First-principles data

Calculations on Al3As3GaP [Cm] (+0.8% uniaxial strain along [010]) with SCAN yield a hole conductivity effective mass (directional harmonic mean) of 0.238 m_e. With WC+SOC, we obtain for BiCd2 [P6/mmm] (remark: doubtful) an electronic DOS in a window of about ±0.2 eV centered on the Fermi energy of 0.535 states/eV per atom and a mean magnitude of the group velocity on the Fermi surface of 7.669 10⁵ m/s. With GW (G0W0 from PBE), we obtain for antifluorite Na2S [Fm-3m] (-1.6% biaxial strain in the (001) plane) a calculated lowest direct bandgap of 4.240 eV. With CHGNet 0.3.0+D3(BJ) (machine-learned potential), we obtain for diamond (C) (+3% biaxial strain in the (001) plane) a cell volume per atom of 5.8 Å^3/atom. Experiment gives unstrained C (Fd-3m) a volume of 5.67 Å³/atom (313 K, diffraction). Calculations on CN5Nb5Ti [P4mm] with PET-OMat-S (machine-learned potential) yield a cell volume per atom of 10.9 Å^3/atom. With PBE, we obtain for Y2InN3 [P-3m1] a density of 6.550 g/cm^3, an average nearest-neighbor distance ⟨dNN⟩ of 2.410 Å, a cell length a of 3.453 Å, a c lattice constant of 8.217 Å and a mean bond length between the Y site and its 6 nearest neighbours of 2.426 Å. Calculations on ordered SnS1.75Se0.25 [P3m1] with PBEsol yield a me* of 0.36 m_e. With MACE-MPA-0 (machine-learned potential), we obtain for ordered BaTe0.25Se0.75 [Pm-3m] (remark: without LO-TO splitting) a highest phonon wavenumber at q = 0 (without LO–TO splitting) of 122 1/cm. With PBEsol, we obtain for a sheet of S2Sn (+1.5% biaxial strain in its plane) a strain energy of 4.731 meV atom⁻¹ and a mean in-plane 2D stress (positive = tensile) of 1.247 N/m. Calculations on Br3Cd2Cl3Cs2 [P-6m2] (+1% biaxial strain in the (10-10) plane) with PBE yield a strain energy of 0.349 meV atom⁻¹ and an average in-plane stress (tensile positive) of 0.249 GPa. Calculations on ordered Hg0.25Zn0.75Te [P3m1] with PBEsol yield a hole conductivity effective mass (directional harmonic mean) of 0.134 m_e, an isotropic shear modulus μ (Hill approximation) of 20.14 GPa, a Young's modulus (Voigt–Reuss–Hill average) of 52.93 GPa, a C11 of 74.72 GPa and a C12 of 35.72 GPa. With PBEsol, we obtain for AlAs2Ga3P2 [Fmm2] a calculated energy band gap of 1.20 eV. Calculations on BaY2Zr [P-6m2] (+1% uniaxial strain along [1-100]) with PET-MAD-S 1.6 (machine-learned potential) yield a cell volume per atom of 34.2 Å^3/atom. Calculations on Ca2Cl5GeHf2 [Immm] with PBEsol (remark: doubtful) yield an electronic DOS in a window of about ±0.2 eV centered on the Fermi energy of 0.258 states/eV per atom. Calculations on SnPtSe4 [P-3m1] (+1.5% biaxial strain in the (0001) plane, other dimensions held) with vdW-DF-cx yield a calculated energy band gap of 0.00 eV. With CHGNet 0.3.0 (machine-learned potential), we obtain for MgZnCd2O4 [Cmc21] (-3.6% biaxial strain in the (010) plane) a strain energy of 11.70 meV atom⁻¹ and an average in-plane stress (tensile positive) of -3.393 GPa. With LDA, we obtain for AuO2Sc [P4mm] a calculated energy band gap of 0.00 eV. With HSE06@PBE, we obtain for ZnSn3O4 [P4mm] (at 1 GPa) a calculated lowest direct bandgap of 2.285 eV. Calculations on GeO4W [Pnna] (+1% biaxial strain in the (010) plane, other dimensions held) with r²SCAN (remark: doubtful) yield a hole conductivity effective mass (directional harmonic mean) of 3.464 m_e. Calculations on YNi2Al3 [P6/mmm] (-1.5% biaxial strain in the (11-20) plane) with PBEsol yield a (11-20) out-of-plane strain of 1.098 %. Calculations on FeMnNiPt [Pmmm] (+4.5% shear strain between [100] and [010]) with LDA yield an electronic DOS in a window of about ±0.4 eV centered on the Fermi energy of 1.132 states/eV per atom, a highest spin magnetic moment among all atomic sites of 2.674 μ_B, a strain energy of 12.69 meV atom⁻¹ and a τ_shear of 7.723 GPa. Calculations on ordered AuCl0.5Br0.5 [Amm2] with PET-MAD-S 1.6 (machine-learned potential) yield an E_form of -0.01 eV/atom. With SevenNet-l3i5 (machine-learned potential), we obtain for AuGd2Sn4 [P-4m2] (+2.4% uniaxial strain along [100]) a cell volume per atom of 27.2 Å^3/atom. With MACE-MPA-0 (machine-learned potential), we obtain for CoPd [R-3m] (-0.5% uniaxial strain along [0001]) a strain energy of 0.329 meV atom⁻¹ and a uniaxial stress σ (positive in tension) of -1.555 GPa. Calculations on hexagonal NiTe with LDA yield a cell volume per atom of 17.5 Å^3/atom. In experiments on it, the volume is 18.45 Å³/atom (diffraction). With PBE, we obtain for Al3As2Sb [I-4m2] a cell volume per atom of 25.7 Å^3/atom. Calculations on hcp Y with optB88-vdW yield an electronic DOS in a window of about ±0.2 eV centered on the Fermi energy of 1.975 states/eV per atom and a mean magnitude of the group velocity on the Fermi surface of 2.614 10⁵ m/s. Calculations on Ge2MoSi2W [Cmmm] (+1.5% shear strain between [100] and [010]) with PBE yield an electronic DOS in a window of about ±0.2 eV centered on the Fermi energy of 0.165 states/eV per atom, a strain energy of 1.761 meV atom⁻¹ and a τ_shear of 2.542 GPa. With PBE+D3(BJ), we obtain for Cd2MgSe4Zn [Pm] an E − E(Amm2 ordering) of 5.103 meV atom⁻¹. With SevenNet-0 (machine-learned potential), we obtain for Al2NiPd [P21/m] an isotropic shear modulus μ (Hill approximation) of 39.97 GPa and a Young's modulus (Voigt–Reuss–Hill average) of 110.3 GPa. Calculations on NaCl-type BrNa with PBE yield a density of 3.107 g/cm^3, an average nearest-neighbor distance ⟨dNN⟩ of 3.018 Å, a cell length a of 6.036 Å and a minimum distance from Na to any other atom of 3.018 Å. In the lab, it shows a density of 3.2 g/cm³ (single crystal, 293 K) and a = 5.96 Å (cubic, single crystal). With r²SCAN, we obtain for ordered Hf0.5Zr0.5Se2 [P-3m1] (+2% biaxial strain in the (0001) plane) a calculated energy band gap of 0.48 eV.